Computed values

Experiment gives RbCl (Fm-3m) a volume of 35.60 Å³/atom (diffraction). HSEsol predicts that rock-salt rubidium chloride has a mean atomic volume of 35.0 Å^3/atom.
revPBE+D3 predicts that indium trichloride (InCl3) [#12] has a mean atomic volume of 26.5 Å^3/atom.
As measured, Mo3Si (Pm-3n) has a volume of 14.64 Å³/atom (diffraction). HSEsol gives Cr3Si-type trimolybdenum silicide a mean atomic volume of 14.1 Å^3/atom.
r2SCAN0 predicts that LuAu2 [#139] has a mean atomic volume of 19.8 Å^3/atom.
In experiments on LiCl (Fm-3m), the volume is 17.00 Å³/atom (diffraction). rVV10 predicts that B1 lithium chloride has a mean atomic volume of 16.7 Å^3/atom.
Measurements on RbAuI3 (C2/m) find a volume of 40.85 Å³/atom (295 K, diffraction). revTPSS gives RbAuI3 [#12] a mean atomic volume of 41.9 Å^3/atom.
In experiments on LiGaS2 (Pna21), the volume is 19.90 Å³/atom (diffraction). MS2 gives beta-NaFeO2-type lithium gallium disulfide a mean atomic volume of 19.9 Å^3/atom.
DFT-PBEsol predicts that LuNiC2 [#38] has a mean atomic volume of 11.2 Å^3/atom.
Measurements on La4Cu6MnS10 (P-1) find a volume of 19.36 Å³/atom (diffraction). vdW-DF-cx predicts that La4Cu6MnS10 [P-1] has a mean atomic volume of 18.7 Å^3/atom.
When NaSmP2S6 (P21/c) is measured, the volume is 21.80 Å³/atom (diffraction). r2SCAN+rVV10 gives NaSmP2S6 [#14] a mean atomic volume of 21.7 Å^3/atom.
PET-OMATPES (a learned potential that was trained on r2SCAN), at its own relaxed structure and not DFT's predicts that L12 Mn3Ir [#221] has a mean atomic volume of 13.9 Å^3/atom.
r2SCAN+D3 gives PtCu3 [#221] a mean atomic volume of 12.2 Å^3/atom.